Calculated properties

We ran SevenNet-l3i5 (machine-learned potential) on CsGaS2-mC16 (C2/c, #15) and found that its formation energy is -1.07 eV per atom. When the (111) surface of Au (Fm-3m) (14.1 Å film) is calculated with PBEsol+D3(BJ), the electron work function is 5.32 eV. In experiments on it, the work function is 5.5 eV ((111) face, two-photon photoemission). When a (100)-oriented surface of HfO4Zr (P21, #4) (5.0 Å thick film) is calculated with DFT (PBEsol), the average nearest-neighbor distance ⟨dNN⟩ is 1.998 Å, the film thickness measured between the outermost atomic centers is 4.187 Å and the minimum atomic pair distance r_min is 1.949 Å. We ran DFT (PBE) on a (0001) surface slab of Sb (thickness: approx. 15 Å) and found that its electron work function is 3.96 eV. We ran PBE0@PBE on Cd8Se5Te3 (Cm, #8) and found that its calculated width of the largest electronic gap close to EF is 1.658 eV and its calculated HOMO-LUMO gap is 1.658 eV. We ran r2SCAN meta-GGA on Cd4SSe2Te (Pm, #6) and found that its average volume per atom is 29.5 A^3/atom. When a (110)-oriented surface of tetragonal MoSi2 (11.4 Å thick film) is calculated with DFT (PBE), the average nearest-neighbor distance ⟨dNN⟩ is 2.560 Å, the film thickness measured between the outermost atomic centers is 9.096 Å and the minimum atomic pair distance r_min is 2.523 Å. When Mn3Si (Fm-3m, #225) is calculated with DFT (PBE) (remark: doubtful), the net magnetic moment μ is 0.27 Bohr magnetons per atom. We ran MACE-MPA-0 (machine-learned potential) on AsCo3Mn3P2 (P-62m, #189) and found that its bulk modulus is 130 GPa. We ran DFT (PBE) on a (010)-oriented surface of Cl4MnNa2 (Pbam, #55) (18.1 Å thick film) and found that its average nearest-neighbor distance ⟨dNN⟩ is 2.593 Å, its film thickness measured between the outermost atomic centers is 16.68 Å and its minimum atomic pair distance r_min is 2.447 Å. We ran DFT (PBE) on a (001)-oriented surface of CoFe (Imma, #74) (12.1 Å thick film) and found that its surface energy γ is 2.25 J/m². We ran DFT (PBEsol) on a neutral Mg-on-Zn antisite (site 4 of 4) in Mg3Zn4O7 (R3m) (42-atom cell, from the pure elements) (remark: doubtful: it includes the strain energy of another functional's geometry) and found that its E_form is -2.37 eV.